First-principles data

PBE+U predicts that Sr2SmFeO5 (Cmc21, No. 36) has a volume of 16.6 Å^3/atom.
When LiCoO2 (R-3m) is measured, the highest zone-centre phonon is 595 cm⁻¹ (rhombohedral layered, Raman spectroscopy). BLYP predicts that O3-LiCoO2 (remark: without LO-TO splitting) has a highest-frequency Γ mode without LO–TO splitting of 553 cm^-1.
DFT (PBEsol) gives LiCu4PSb2 (P4/mmm) (on the lattice of LiCu4PAs2) a calculated Eg of 0.00 eV.
DFT (PBEsol) gives In2MnSnTe4 (I-42m, No. 121) (+1.6% biaxial strain in the (001) plane, other dimensions held) a net magnetization of 0.00 μB per atom.
LAK gives NbAs (I41md) (remark: doubtful: it includes the strain energy of another functional's geometry) a formation energy per atom of -0.67 eV atom⁻¹.
WC gives GaAlAsSb (P3m1, No. 156) (remark: doubtful: the gap is so narrow that the bands may be crossed or inverted) a calculated Eg of 0.09 eV.
r2SCAN meta-GGA predicts that NiAl2 (P-3m1) (+1.5% biaxial strain in the (0001) plane) has an electronic DOS in a window of about ±0.2 eV centered on the Fermi energy of 0.399 states/eV per atom, a strain energy of 5.105 meV atom⁻¹ and an avg. in-plane stress (+ = tension) of 3.966 GPa.
When Cs2SiSe4 (C2/m) is measured, the volume is 35.12 Å³/atom (298 K, diffraction). PBE+D3(BJ) gives Cs2SiSe4 (C2/m, No. 12) a volume of 35.2 Å^3/atom.
r2SCAN meta-GGA predicts that SrTi2HfO6 (R32, No. 155) (remark: doubtful: it includes the strain energy of another functional's geometry) has a formation energy per atom of -3.18 eV atom⁻¹.
DFT (PBEsol) predicts that In3Al2As4Sb (Cm, No. 8) (remark: doubtful: the gap is so narrow that the bands may be inverted) has an effective mass of electrons of 0.03 m_0.
HSE06@PBE gives CdHgS2 (Cm, No. 8) (-0.5% uniaxial strain along [100]) a calculated Eg of 1.19 eV.
BLYP predicts that Ga2NP (R3m) (at 6 GPa) has a calculated Eg of 0.00 eV.
MS2 gives In3I2Br (P-6m2, No. 187) a formation energy per atom of -0.46 eV atom⁻¹.
DFT-LDA gives K2BaGeO4 (C2, No. 5) (on the lattice of K2PbGeO4) an effective mass of electrons of 0.41 m_0.
SevenNet-l3i5 (machine-learned potential) predicts that CuIn2Al3O8 (Cm, No. 8) (+1.6% biaxial strain in the (001) plane) has a volume of 11.6 Å^3/atom.
DFT (PBEsol) predicts that RhPtCo3Al10 (Pm, No. 6) (+0.75% biaxial strain in the (001) plane) has an electronic DOS in a window of about ±0.4 eV centered on the Fermi energy of 0.427 states/eV per atom, a strain energy of 1.298 meV atom⁻¹ and an avg. in-plane stress (+ = tension) of 1.742 GPa.
PBE+U gives EuFe4Al8 (I4/mmm, No. 139) a net magnetization of 0.07 μB per atom.
Measurements on unstrained SrTiO3 (perovskite) find a band gap of 3.2 eV (approximate value). GW (G₀W₀@PBE) predicts that SrTiO3 (R3m, No. 160) (+1.5% biaxial strain in the (11-20) plane) (remark: doubtful: the cells may differ in a second way, such as a distortion that only some of them made, so their differences needn't come from the stated change) has a calculated Eg of 3.84 eV.
As measured, unstrained SiO2 (P42/mnm) has a highest zone-centre phonon of 966.2 cm⁻¹ (Raman). Tersoff (force field) predicts that SiO2 (P6222) (+1.5% biaxial strain in the (0001) plane, other dimensions held) (remark: without LO-TO splitting) has a highest-frequency Γ mode without LO–TO splitting of 1201 cm^-1.
r2SCAN meta-GGA gives AgCuAl2 (Pmm2, No. 25) (+4.5% uniaxial strain along [001], other dimensions held) (remark: doubtful) a strain energy of 12.95 meV atom⁻¹.
As measured, Ti (Im-3m) has a volume of 17.68 Å³/atom (298 K, diffraction). revPBE predicts that bcc Ti has a volume of 17.6 Å^3/atom.
DFT (PBE) predicts that Ge3SSeTe (P3m1, No. 156) (remark: doubtful: the gap is so narrow that the bands may be inverted) has a hole conductivity effective mass (directional harmonic mean) of 0.107 m_0.
r2SCAN meta-GGA gives HfNbN2 (C2/m, No. 12) a volume of 11.2 Å^3/atom.
r2SCAN meta-GGA gives HfZr3O8 (Pmm2, No. 25) (+0.5% biaxial strain in the (010) plane) a strain energy of 0.500 meV atom⁻¹ and an avg. in-plane stress (+ = tension) of 1.415 GPa.
In experiments on unstrained AlN (2H, P63mc), the band gap is 6.2 eV (direct). rev-vdW-DF2 gives wurtzite AlN (+2.4% biaxial strain in the (0001) plane) a calculated smallest valence-to-conduction band gap at the same k-point of 3.664 eV.
SevenNet-l3i5 (machine-learned potential) predicts that PtCdSi (F-43m, No. 216) has a single-crystal elastic constant C11 of 116.6 GPa, a single-crystal elastic constant C12 of 84.92 GPa and a single-crystal elastic constant C44 of -72.84 GPa.
DFT (PBEsol) predicts that Zr5C2N3 (R-3m, No. 166) (-1.2% biaxial strain in the (0001) plane) has an electronic DOS in a window of about ±0.2 eV centered on the Fermi energy of 0.251 states/eV per atom, a strain energy of 5.924 meV atom⁻¹ and an avg. in-plane stress (+ = tension) of -6.466 GPa.
DFT-LDA predicts that V2MnFe (P4/mmm, No. 123) (remark: doubtful: it includes the strain energy of another functional's geometry) has a formation energy per atom of -0.24 eV atom⁻¹.
Experimentally, LaN (Fm-3m) has a density of 6.73 g/cm³ (cubic, 298 K) and a = 5.3 Å (NaCl type). DFT (PBE) gives NaCl-type LaN a mass density of 6.795 g/cm3, a mean NN distance of 2.653 Å, a length of lattice vector a of 5.307 Å and a mean La-site bond distance (CN = 6) of 2.653 Å.
DFT (PBE) gives GaAl6BAs8 (P-42m, No. 111) a hole conductivity effective mass (directional harmonic mean) of 0.198 m_0.
DFT (PBE) predicts that Ta3SbO10 (P4mm, No. 99) (at 3 GPa) has a calculated Eg of 1.01 eV.
rev-vdW-DF2 gives AlC (P63/mmc, No. 194) a lowest Γ-point phonon frequency excluding acoustic modes (imaginary reported as negative) of 139.9 cm^-1.